Computed values

## alpha-scandium
PBE results
calculated density: 3.030 g/cc
mean nearest-neighbor separation: 3.216 Å
lattice constant a: 3.319 Å
unit cell dimension c: 5.166 Å
average of the 12 shortest interatomic distances from the Sc site: 3.267 Å
lab value: density = 2.99 g/cm³ (α, 293 K), a = 3.309, c = 5.273 Å (α, hcp)

## rhombohedral lithium orthotellurate (R$\bar{3}$), (0001) biaxial strain, ε = +2.4%
PBEsol results
conduction-band effective mass: 0.71 m_e

## Pt2SSe3 (P-3m1), P-3m1 order with 12% unlike pairs
r²SCAN results
electronic DOS in a window of about ±0.4 eV centered on the Fermi energy: 0.183 states/eV per atom

## orthorhombic Mg$_2$Cd$_3$ZnTe$_6$ (C222)
r²SCAN results
conduction-band effective mass: 0.14 m_e

## monoclinic InGaAs$_2$ (Cm)
PBE results
remark: doubtful
Debye temperature from elastic constants: 268.3 K

## Ni₂AsBr (P6̄m2), pressurized to 10 GPa
MACE-MPA-0 (machine-learned potential) results
remark: doubtful: it relaxed to a cell whose proportions differ from the given one's by over 8%
average volume per atom: 15.2 Å³/atom

## PbSnO2, sheet, +4% biaxial strain in its plane
PBE0@PBE results
calculated E$_g$: 3.73 eV

## wurtzite AlSb (P63mc)
r²SCAN results
elastic stiffness coefficient c$_{33}$: 119.4 GPa
elastic stiffness coefficient c$_{44}$: 25.56 GPa
VRH Poisson's ratio: 0.261
empirical-model Hv: 4.792 GPa
longitudinal sound velocity v$_l$ (polycrystalline): 4.846 km/s
S-wave velocity of the polycrystalline material: 2.756 km/s
lab value: AlSb (F-43m): Poisson's ratio = 0.268 (isotropic average of measured elastic constants), Knoop hardness = 4 GPa, longitudinal speed of sound = 4.85 km/s (298 K), transverse speed of sound = 2.84 km/s

## orthorhombic lithium nickel dioxide (Fddd)
PBEsol results
calculated density: 4.902 g/cc
mean nearest-neighbor separation: 1.934 Å
lattice constant a: 7.905 Å
b: 7.914 Å
unit cell dimension c: 8.459 Å
average of the 4 shortest interatomic distances from the Ni site: 1.891 Å
lab value: LiNiO2 (R-3m): density = 4.8 g/cm³

## orthorhombic HfTiSi$_2$ (Pmc2$_1$), uniaxially strained by -2% along [010]
WC results
calculated E$_g$: 0.00 eV

## monoclinic Ge$_4$SSe$_3$ (Pm), uniaxially strained by +2.4% along [100]
rVV10 results
longest Se bond length in the first coordination shell: 2.635 Å
mean transverse strain ε$_{trans}$: -0.732 %

## trigonal GeSiP$_2$ (P3m1), P = 0.5 GPa
HSE06 results
calculated E$_g$: 1.44 eV

## rhombohedral potassium lutetium sulfide (R$\bar{3}$m), P = 2 GPa
r²SCAN results
lowest ω$_{opt}$(Γ) (< 0 if imaginary): 117.4 cm^-1

## cubic Ag$_3$Al (Fm$\bar{3}$m)
PBEsol results
calculated E$_g$: 0.00 eV

## ordered GaTe₀.₂₅Se₀.₂₅S₀.₅, 2D sheet, both in-plane lattice constants changed by +2%
PBE0@PBE results
remark: doubtful
ionization potential: 6.71 eV

## monoclinic Rb$_2$AgSbO$_4$ (P2$_1$/m)
vdW-DF results
remark: doubtful
hole conductivity effective mass (directional harmonic mean): 1.837 m_e

## orthorhombic W$_2$O$_3$S$_3$ (Cmm2), P = 1 GPa
rev-vdW-DF2 results
lattice constant a: 7.297 Å
b: 9.204 Å
unit cell dimension c: 4.993 Å
calculated density: 5.070 g/cc
mean nearest-neighbor separation: 1.992 Å
shortest O–neighbor distance in the first coordination shell: 1.726 Å

## BiSnSbS$_4$, 2D form
GLLB-SC results
calculated E$_g$: 1.33 eV

## ordered In₀.₂₅Ga₀.₂₅Al₀.₅P (P3m1)
PBE+D3(BJ) results
formation energy: -0.41 eV atom⁻¹

## Pd4GeSi3 (R3)
PET-OMat-S (machine-learned potential) results
formation energy: -0.36 eV atom⁻¹

## NiCu3 (C2/m), +0.75% biaxial strain in the (001) plane
EAM (force field) results
average volume per atom: 11.8 Å³/atom

## GaBP2 (P-4m2), on the lattice of AlBP2
HSE06+D3(BJ) results
calculated smallest direct gap: 1.537 eV

## Ge5HfN8 (I-4)
PBEsol results
average volume per atom: 11.9 Å³/atom

## monoclinic LaY$_2$LuO$_6$ (Pm)
PBEsol results
average volume per atom: 13.7 Å³/atom